{"compound": "MgZnS2", "space_group": "P3m1", "method": "rMS-RPBEl", "volume [Å^3/atom]": 21.8}
{"compound": "VTaO4", "space_group": "P2/c", "method": "DFT-HSE06", "volume [Å^3/atom]": 10.9}
{"compound": "orthorhombic SbSeI", "space_group": "Pnma, No. 62", "system": "+1.5% biaxial strain in the (001) plane", "method": "DFT (LDA)", "remark": "doubtful: the k-points may have missed a band edge, or a crossing of bands", "calculated band gap [eV]": 1.21, "experiment": "unstrained SbSeI (Pnma): band gap 1.7 eV (powder, diffuse reflectance)"}
{"compound": "Na4GaBr5", "space_group": "C2/m", "system": "on the lattice of Na4GaI5", "method": "DFT-HSE06", "calculated band gap [eV]": 4.41}
{"compound": "GaTaO4", "space_group": "Pnc2", "method": "DFT-HSE06", "mass density [g/cc]": 8.174, "mean NN distance [Å]": 1.929}
{"compound": "orthorhombic Bi2O2S", "space_group": "Pnnm, No. 58", "system": "at 1.5 GPa", "method": "DFT-HSE06", "remark": "doubtful: the cell's symmetry or starting geometry may have kept it from a lower structure", "volume [Å^3/atom]": 17.2}
{"compound": "BaGd2Se3", "space_group": "C2/m", "system": "-0.8% biaxial strain in the (100) plane", "method": "DFT-HSE06", "electronic DOS in a window of about ±0.4 eV centered on the Fermi energy [states/eV per atom]": 0.318, "largest local spin magnetic moment μ_spin [μB]": 7.183, "total energy per atom referenced to zero strain [meV/atom]": 0.838, "avg. in-plane stress (+ = tension) [GPa]": -0.597}
{"compound": "orthorhombic GeClI", "space_group": "Pnma, No. 62", "system": "on the lattice of SnClI", "method": "r2SCAN+rVV10", "electron effective mass m* [mₑ]": 0.48}